Simulation summary

GGA-PBEsol run on MgTlO6I (P312), under 8 GPa pressure finished: calculated minimum direct energy gap = 0.963 eV
PET-OMat-S (machine-learned potential) run on Ga2AlPAs2 (I-4m2), under 1 GPa pressure finished: mean atomic volume = 22.4 A^3/atom
r²SCAN run on ZrTi2CuIn2 (I4/mmm) finished: formation energy = -0.21 eV per atom
r2SCAN-L run on SrLaAgIn (F-43m) finished: formation energy = -0.39 eV per atom
r²SCAN run on beta-MgAgSb finished: density of states N(E) averaged over approximately E_F ± 0.2 eV = 0.109 states/eV per atom
GGA-PBEsol run on WPt5 (P-62m), uniaxial [1-100] strain of +2% (remark: without LO-TO splitting) finished: highest Γ-point phonon frequency = 189 cm-1
r²SCAN run on LaPdIrGe2 (I-4m2) finished: density of states N(E) averaged over approximately E_F ± 0.2 eV = 0.770 states/eV per atom, intraband plasma frequency ω_p (isotropic average) = 3.758 eV, ab-plane unscreened plasma frequency = 3.822 eV, Drude ħω_p (c-axis component) = 3.627 eV, directionally averaged resistivity–mean free path product = 12.86 10⁻¹⁶ Ω m², basal-plane ρλ = 11.83 10⁻¹⁶ Ω m²
HSE run on WAlO4 (Cmmm), uniaxial [001] strain of -1.5% finished: mean atomic volume = 9.8 A^3/atom [experiment: unstrained WAlO4 (C2/m): volume 9.78 Å³/atom (diffraction)]
r2SCAN-L run on VRuRhPt (Pmmm) finished: mean atomic volume = 14.0 A^3/atom
HSE run on Hf3ZrSe8 (P2/m) finished: avg. NN distance at the Se site (3 neighbors) = 2.657 Å
rVV10 run on Fe6Co4NiPd (C2/m) finished: calculated E_gap = 0.00 eV
rev-vdW-DF2 run on Ca2Mg2Au4AlGa (C222), under biaxial strain of -3% in the (010) plane (remark: doubtful) finished: density of states N(E) averaged over approximately E_F ± 0.2 eV = 0.407 states/eV per atom
optB88-vdW run on La4Se3SAt4 (Cm) finished: calculated E_gap = 2.14 eV
r²SCAN run on ZnCuSi (F-43m) finished: density of states N(E) averaged over approximately E_F ± 0.2 eV = 0.292 states/eV per atom, mean magnitude of the group velocity on the Fermi surface = 10.84 10⁵ m/s, intraband plasma frequency ω_p (isotropic average) = 7.937 eV, directionally averaged resistivity–mean free path product = 8.827 10⁻¹⁶ Ω m²
GGA-PBEsol run on Sc3CdGa2 (P4/mmm) finished: mean atomic volume = 19.1 A^3/atom
BEEF-vdW run on antiperovskite Mn3AgN (remark: not the ground state) finished: formation energy = -0.08 eV per atom
HSE run on PdIn (Pm-3m), uniaxial [110] strain of +0.8% finished: mean atomic volume = 17.5 A^3/atom
HSE run on HfW2NbSi4 (Pm) finished: density of states N(E) averaged over approximately E_F ± 0.2 eV = 0.331 states/eV per atom
HSE12s run on MgScIrPt (F-43m) finished: calculated E_gap = 0.00 eV
PET-MAD-S 1.6 (machine-learned potential) run on CaZnIn5 (P4/mmm) (remark: without LO-TO splitting) finished: highest Γ-point phonon frequency = 179 cm-1
r²SCAN run on TaCuZn2 (P4/mmm) finished: basal-plane ρλ = 8.793 10⁻¹⁶ Ω m², bulk resistivity × MFP, c direction = 15.74 10⁻¹⁶ Ω m²
BEEF-vdW run on SrPd2Ga (R-3m) finished: mean atomic volume = 22.9 A^3/atom
GGA-PBEsol run on Nb4C3 (C2/m) finished: density of states N(E) averaged over approximately E_F ± 0.2 eV = 0.404 states/eV per atom
PET-OMAD-S (machine-learned potential) run on ordered Mg0.25Zn1.75Ge (P-43m) finished: highest Γ-point phonon frequency of the simulation cell = 267.9 cm-1
r2SCAN+rVV10 run on HfTiFe4 (F-43m) (remark: doubtful) finished: density of states N(E) averaged over approximately E_F ± 0.2 eV = 0.556 states/eV per atom, near-E_F spin polarization = -2.05 %, largest atomic spin magnetic moment = 2.470 μ_B
MACE-MPA-0 (machine-learned potential) run on AgHfPd2 (P4/mmm) finished: isotropic shear modulus μ (Hill approximation) = 48.92 GPa, Hill Young's modulus E_H = 131.7 GPa, elastic constant C11 = 183.6 GPa, elastic constant C12 = 146.2 GPa, elastic constant C13 = 106.0 GPa, elastic constant C33 = 200.9 GPa
r²SCAN run on Cu2SiS3 (Imm2) finished: formation energy = -0.56 eV per atom
r²SCAN run on HfAs2 (P4/nmm) finished: calculated E_gap = 0.00 eV
RS-DDH run on LaOH (R-3m), lattice parameters set to AcOH values finished: calculated minimum direct energy gap = 5.261 eV
HSE run on BaLa2InN (P4/mmm) finished: min. optical phonon freq. at Γ (imag. as negative) = -110.6 cm-1
DD-RSH-CAM run on SrThBr6 (C2/m), lattice parameters set to CaThBr6 values finished: calculated minimum direct energy gap = 6.378 eV
TM run on Rb2TlInO4 (P2/m), under biaxial strain of +1% in the (010) plane finished: total energy per atom referenced to zero strain = 1.339 meV per atom, average in-plane stress (tensile positive) = 1.510 GPa